{"compound": "TaNbRu6", "space_group": "#123", "system": "+1.5% strain applied along the [100] axis", "method": "PW91", "calculated energy band gap [eV]": 0.00}
{"compound": "MgCdTe2", "space_group": "#156", "method": "PBE0", "calculated energy band gap [eV]": 2.89}
{"compound": "W3MoS8", "space_group": "P-6m2", "method": "HSE06@PBE", "calculated energy band gap [eV]": 1.43, "experiment": "Mo0.25W0.75S2 (alloy, P63/mmc): optical gap 1.9 eV (1 layer, reflectance contrast at room temperature)"}
{"compound": "HfFeSe", "space_group": "#216", "system": "uniaxial [111] strain of +2.4%, laterally clamped", "method": "LDA", "calculated energy band gap [eV]": 0.00}